First-principles data

Crystal & Space group & System & Method & Remark & Result & expt. \\
\hline
ordered Ge$_{0.3}$Si$_{0.7}$ & No. 8 & under uniaxial strain of -2.4% in the [010] direction, other dimensions fixed & RPBE & - & mean electron mass 0.26 electron masses & - \\
Al1 B1 N1 P1 & No. 156 & - & r2SCAN+D3(BJ)-ATM & - & bulk modulus 179 GPa & - \\
Pt2Mo-type VNi$_2$ & No. 71 & uniaxial strain ε = -1% along [010] & PBEsol & - & density of states within about 0.2 eV of the Fermi level 0.848 states/eV per atom; mean Fermi velocity 3.468 10⁵ m/s; energy relative to the unstrained cell 0.582 meV/atom; uniaxial stress, positive in tension -1.399 GPa & - \\
ordered Mg$_{0.2}$Hg$_{0.8}$Te & No. 119 & shear strain of +1.5% between the [110] and [001] directions & PBE & doubtful: so small a gap may close between the k-points & calculated band gap 0.0 eV & - \\
perite PbBiO$_2$Cl & - & shear strain of +2.25% between the [010] and [001] directions & HSE06 & - & calculated smallest direct gap 3.108 eV & PbBiO2Cl (Cmcm): optical gap 2.45 eV (at an unstated temperature, by diffuse reflectance, on a powder) \\
Rb2CuCl4 & Cmce & -1% biaxial strain in the (001) plane & SevenNet-0 (machine-learned potential) & - & volume 29 Å³ per atom & unstrained Rb2CuCl4 (Cmce): volume 28.70 Å³/atom (diffraction) \\
Zn2SeS & P-4m2 & +1% biaxial strain in the (001) plane & PBE & - & volume 22 Å³ per atom & - \\
Hf1 O6 Si1 Sn1 & No. 3 & uniaxial strain ε = -3% along [010] & PBEsol & doubtful & hole mass (harmonic mean over directions) 3.617 m_e & - \\
S5 Ta1 V1 & No. 10 & - & PBEsol & - & energy of formation -0.6 eV per atom & - \\
alpha-titanium monoxide & - & - & r2SCAN & - & density of states within about 0.2 eV of the Fermi level 0.355 states/eV per atom & - \\
Ba3 P1 & No. 193 & at 6 gigapascals & MACE-MPA-0 (machine-learned potential) & - & lowest optical phonon at the zone centre (negative if imaginary) -49.79 cm⁻¹ & - \\
LAO & No. 74 & at 8 gigapascals & PBEsol & doubtful & hole mass (harmonic mean over directions) 1.545 m_e & - \\
cubic double perovskite Ba$_2$NaOsO$_6$ & - & - & PBE & - & energy of formation -2.0 eV per atom & - \\
monoclinic ZrO2 & P21/c & - & SevenNet-l3i5 (machine-learned potential) & - & energy of formation -3.3 eV per atom & formation enthalpy -261.5 kcal/mol, or -3.78 eV/atom (monoclinic, 298 K) \\
Sn9Si3O16 & C222 & -3% biaxial strain in the (001) plane & r2SCAN & doubtful & mean electron mass 0.47 electron masses & - \\
Si5C3Ge2 & Imm2 & at 3 GPa & PBE & - & volume 15 Å³ per atom & - \\
Fe3 Na3 O8 Ti1 & No. 10 & - & PBE+U & - & energy of formation -2.2 eV per atom & - \\
ordered W$_{0.75}$Mo$_{0.25}$SSe & No. 156 & uniaxial strain ε = -2.4% along [1-100] & PBE+D3(BJ) & - & volume 18 Å³ per atom & - \\
Ag2 Al3 & No. 164 & uniaxial strain ε = -4.5% along [0001] & r2SCAN & - & density of states within about 0.2 eV of the Fermi level 0.281 states/eV per atom; energy relative to the unstrained cell 21.84 meV/atom; uniaxial stress, positive in tension -9.616 GPa & - \\
Cu5 Mo2 Ti3 & No. 156 & - & r2SCAN & - & density 7.662 g/cm³; mean distance to the nearest neighbour 2.631 Å; lattice constant a 2.702 Å; lattice constant c 22.38 Å; mean distance from the Mo site to its 12 nearest neighbours 2.826 Å & - \\
ordered Ga$_{0.75}$Al$_{0.25}$P$_{0.25}$As$_{0.75}$ & No. 8 & (010) in-plane biaxial strain of +2.4% & PBEsol+D3 & - & mean electron mass 0.06 electron masses & - \\
NiSi & P63/mmc & started as wurtzite & PET-OMat-S (machine-learned potential) & - & energy relative to the P213 structure 358.7 meV/atom & - \\
aluminium tantalate & No. 8 & Cm atomic arrangement with 50% mixed pairs & PBE & - & calculated band gap 3.5 eV & - \\
Co1 O2 Zn1 & No. 8 & - & PBE & - & net moment 0.0 μB per atom & - \\